Simulation summary

TaW3Si8 (Pmmm) by AM05 => D(E) averaged from about 0.4 eV below to about 0.4 eV above EF 0.210 states/eV per atom
SrCuSn3 (I4mm, #107), lattice parameters set to SrCuGe3 values by r2SCAN => calculated band-gap energy 0.00 eV
GaAlAsBi (P3m1) by PET-OMAD-S (machine-learned potential) => G_Hill 22.76 GPa, isotropic Young's modulus in the Voigt–Reuss–Hill (VRH) scheme 59.31 GPa, second-order elastic constant C11 77.97 GPa, second-order elastic constant C12 38.18 GPa, second-order elastic constant C13 30.28 GPa, second-order elastic constant C33 99.36 GPa
BaS3 (P-421m) by PBEsol => volume 23.6 Å^3/atom; vs measured: BaS3 (P21212): volume 24.16 Å³/atom (diffraction)
ordered In0.6Al0.4As (R3m, #160), +4.5% [0001] uniaxial strain, lateral dimensions fixed by r2SCAN (remark: without LO-TO splitting) => top zone-centre optical mode 340 cm^-1
rock-salt barium telluride (Fm-3m, #225), (001) in-plane biaxial strain of +1.5%, no out-of-plane cell relaxation by RS-DDH => calculated direct band gap 3.022 eV
ordered MoGe0.5Si1.5 (Amm2, #38) by r2SCAN => D(E) averaged from about 0.2 eV below to about 0.2 eV above EF 0.074 states/eV per atom
ordered ZnSe0.75Te0.25 (Pmm2, #25), [100], [001] shear strain component = +1.8% by SOGGA11-X => calculated band-gap energy 3.92 eV
Lu2N (R-3m, #166) by PET-OMat-S (machine-learned potential) => second-order elastic constant C44 19.79 GPa, Poisson's ratio (Voigt–Reuss–Hill average) 0.285, longitudinal acoustic velocity (polycrystalline average) 3.584 km/s, speed of sound (shear waves, polycrystal) 1.964 km/s, elastic Debye temperature θD 244.3 K
AuPd2Zn (I4/mmm) by HSE06 (remark: doubtful: it includes the strain energy of another functional's geometry) => enthalpy of formation -0.46 eV atom⁻¹
TiTaAl (P63/mmc, #194) by r2SCAN => calculated band-gap energy 0.00 eV
LiBaAlBi2 (I-4m2, #119) by HSE06 => calculated band-gap energy 0.28 eV
ordered NbAs0.5P0.5 (Pc, #7), [100], [010] shear strain component = +3.6% by HSE06 => strain energy 6.285 meV/atom, shear stress 3.362 GPa
ZrS3 (P21/m) by TASK => calculated band-gap energy 1.89 eV; vs measured: band gap 1.91 eV
ZrTaIr6 (P4/mmm, #123) by HSE06 => D(E) averaged from about 0.2 eV below to about 0.2 eV above EF 0.327 states/eV per atom
orthorhombic Sb2Se3 (Pnma), -1% uniaxial strain along [001] by HSE06+D3 => volume 27.5 Å^3/atom; vs measured: unstrained Sb2Se3 (Pnma): volume 27.09 Å³/atom (diffraction)
TaIr5 (Cmmm, #65), (001)-plane biaxial strain: -0.75% by r2SCAN => D(E) averaged from about 0.2 eV below to about 0.2 eV above EF 0.545 states/eV per atom, strain energy 3.134 meV/atom, mean in-plane stress σ∥ (positive = tensile) -4.748 GPa
ClF (P21/c), at 3 GPa by LDA (remark: without LO-TO splitting) => top zone-centre optical mode 649 cm^-1
Sc3AgAl3Ge2 (P-62m, #189) by r2SCAN => intrinsic resistivity at 300 K 54.9 μΩ-cm
RbMgP3O6 (R3, #146) by PBEsol+D3 => enthalpy of formation -1.99 eV atom⁻¹
CoSnSi (F-43m, #216), lattice parameters set to CoAlSi values by r²SCAN+rVV10 => D(E) averaged from about 0.2 eV below to about 0.2 eV above EF 0.319 states/eV per atom, mean magnitude of the group velocity on the Fermi surface 8.293 10⁵ m/s, largest single-site spin moment (m_max) 0.000 Bohr magnetons, ħω_p (directional average) 6.640 eV, bulk resistivity × MFP, directional mean 9.550 10⁻¹⁶ Ω m²
RbScO2 (P63/mmc, #194), uniaxially strained by +1% along [1-100] by HSE06 => calculated direct band gap 5.524 eV, strain energy 0.907 meV/atom, uniaxial stress (+ tensile, − compressive) 1.980 GPa
SrAsH (R3m, #160) by PBEsol+D3 => lowest Γ-point phonon frequency excluding acoustic modes (imaginary reported as negative) 126.8 cm^-1
AlAsGeSe (P3m1, #156), lattice parameters set to AlAsSiSe values by rSCAN => calculated band-gap energy 1.15 eV